Crystal & Symmetry & Case & Method & Remark & Result & measured \\
\hline
GeS$_2$ & P4$_2$/nmc & at p = 1 GPa & r²SCAN+D3(BJ) & - & electron effective mass m* 0.24 m_0 & - \\
RbGeO & I4/mmm & - & hybrid DFT (HSE06) & - & calculated band gap E$_g$ 0.0 eV & - \\
C$_{10}$H$_{16}$N$_2$S$_2$ & P$\bar{1}$ & at p = 1 GPa & DD-RSH-CAM & - & calculated minimum direct band gap 4.799 eV & - \\
Zn$_2$ScPN$_4$ & I$\bar{4}$ & - & v2-sregTM & - & hole eff. mass (directional harmonic avg.) 1.425 m_0 & - \\
Nb$_2$Cu & P6$_3$/mmc & at p = 5 GPa & mBEEF & - & mean atomic volume 15 A^3/atom & - \\
CrPt$_5$P & P4/mmm & non-spin-polarized & DFT (r2SCAN) & - & mean atomic volume 15 A^3/atom & - \\
WS2 & - & sheet, -1% biaxial strain in its plane & Stillinger-Weber (force field) & - & strain energy E$_s$ 2.822 meV/atom; mean in-plane stress (σ$_{xx}$ + σ$_{yy}$)/2 (negative in compression) -1.636 N/m & - \\
HfZrVS$_6$ & Cm & non-spin-polarized & rVV10 & - & a-axis lattice constant 13.18 Å; b-axis lattice constant 3.545 Å; length of lattice vector c 8.446 Å; ρ 4.478 g/cm^3; average nearest-neighbour interatomic distance 2.477 Å & - \\
TaRu3 & Pm-3m & on the lattice of VRu3 & r²SCAN+SOC & - & calculated band gap E$_g$ 0.0 eV & - \\
V$_2$RhNi & P4/mmm & - & hybrid DFT (HSE06) & - & density of states within about 0.2 eV of the Fermi energy 0.711 states/eV per atom; mean Fermi speed 4.859 10⁵ m/s & - \\
AcRuCoO$_6$ & P$\bar{3}$1m & - & optPBE-vdW & doubtful: it includes the strain energy of another functional's geometry & E$_{form}$ -1.9 eV/atom & - \\
ZnHgSSe & P3m1 & - & DFT (PBEsol) & doubtful: the gap is so narrow that the bands may be inverted & electron effective mass m* 0.04 m_0 & - \\
C$_6$H$_{16}$ClN & P31c & at p = 0.5 GPa & CAM-B3LYP & - & calculated band gap E$_g$ 10.3 eV & - \\
SrAg$_2$GeS$_2$Se$_2$ & P2$_1$2$_1$2 & - & DFT (LDA) & doubtful: it includes the strain energy of another functional's geometry & E$_{form}$ -0.7 eV/atom & - \\
V$_5$Ge & Cmmm & +0.75% isotropic strain within the (100) plane & DFT (PBEsol) & - & density of states within about 0.2 eV of the Fermi energy 0.938 states/eV per atom; strain energy E$_s$ 1.203 meV/atom; average in-plane stress (tensile positive) 1.910 GPa & - \\
chalcopyrite AgAlS$_2$ & - & at p = 3 GPa & vdW-DF-cx & - & mean atomic volume 20 A^3/atom & AgAlS2 (I-42d) at ambient pressure: volume = 20.80 Å³/atom (diffraction) \\
C$_6$H$_4$N$_2$S$_4$ & P2$_1$/c & - & rVV10 & doubtful & a-axis lattice constant 5.648 Å; length of lattice vector c 11.77 Å & - \\
ordered Sn$_{0.1875}$Ge$_{0.75}$Si$_{0.0625}$ & P3m1 & - & MACE-MPA-0 (machine-learned potential) & - & mean atomic volume 25 A^3/atom & - \\
TaZrTi$_2$O$_8$ & P422 & - & LAK & - & magnetization M 0.1 Bohr magnetons per atom & - \\
Fe2Ir4Cu3 & C2/m & - & DFT (PBEsol) & - & Cu-site bond length averaged over the 12 nearest neighbours 2.613 Å & - \\
AlAsO4 & C2221 & - & DFT (r2SCAN) & - & hole eff. mass (directional harmonic avg.) 2.684 m_0; Voigt–Reuss–Hill shear modulus 24.98 GPa; Young's modulus E in the Hill approximation 47.80 GPa; isotropic Poisson ratio (VRH) -0.043; longitudinal sound velocity v$_l$ (polycrystalline) 3.982 km s⁻¹ & - \\
HgPb$_2$SnTe$_4$ & P2/m & - & DFT (PBEsol) & - & E$_{form}$ -0.2 eV/atom & - \\
In4Ga2AlP7 & R3m & - & DFT (PBEsol) & - & wavenumber of the lowest-lying optical phonon at the Brillouin zone centre (negative if imaginary) 33.48 cm⁻¹ & - \\
MgCu2-type ScNi$_2$ & - & - & DFT (r2SCAN) & - & E$_{form}$ -0.5 eV/atom & formation enthalpy = -129 kJ/mol (powder, direct synthesis calorimetry) \\